DFT results

| formula | symmetry | functional | remark | result | experiment |
|---|---|---|---|---|---|
| DyVO4 | I41/amd | HSE06 | 4f levels left out | computed least direct gap 4.48 eV; computed band gap with spin-orbit coupling 4.48 eV | band gap 3.65 eV (powder, diffuse reflectance) |
| tetragonal Cd4BeTe5 | I-4, #82 | r2SCANh | - | computed least direct gap 2.08 eV; density 5.68 g/cm³; energy above competing phases 16 meV/atom | - |
| LaBiO4 | C2/c | HSE06 | - | computed least direct gap 2.73 eV; density 7.74 g/cm³; energy above competing phases 36 meV/atom | - |
| In2Si2O7 | C2/m | r2SCANh | - | computed least direct gap 4.62 eV; computed band gap with spin-orbit coupling 4.59 eV; density 5.05 g/cm³; energy above competing phases -26 meV/atom | density 5112 kg/m³ |
| double perovskite La2MgGeO6 | - | HSE06 | - | computed least direct gap 6.12 eV; computed band gap with spin-orbit coupling 6.00 eV | - |
| cubic ZnTe | F-43m, #216 | HSE06 | - | computed least direct gap 2.30 eV; computed band gap with spin-orbit coupling 1.99 eV | band gap 2.25 eV (sphalerite, at Γ), band gap 2.39 eV (2 K) |
| monoclinic Cu2GeTeS2 | Cc, #9 | HSE06 | - | computed least direct gap 0.47 eV; computed band gap with spin-orbit coupling 0.44 eV | - |
| Bi3InSe6 | R3m | HSE06+D3 | - | computed least direct gap 0.77 eV; computed band gap with spin-orbit coupling 0.07 eV; density 7.63 g/cm³; energy above competing phases 2 meV/atom | Bi1.5In0.5Se3 (alloy, R-3m): band gap 0.6 eV (film, optical) |
| ScIn3S6 | R3 | r2SCANh | - | computed least direct gap 2.62 eV; computed band gap with spin-orbit coupling 2.48 eV; density 4.41 g/cm³; energy above competing phases 40 meV/atom | - |
| trigonal RaCa2O3 | P-3m1, #164 | HSE06 | - | computed least direct gap 3.86 eV | - |
| orthorhombic SiS | Cmc21, #36 | HSE06 | - | computed least direct gap 0.97 eV | - |
| AlVO4 | Cmcm | HSE06 | - | computed least direct gap 4.88 eV; density 3.65 g/cm³; energy above competing phases 32 meV/atom | - |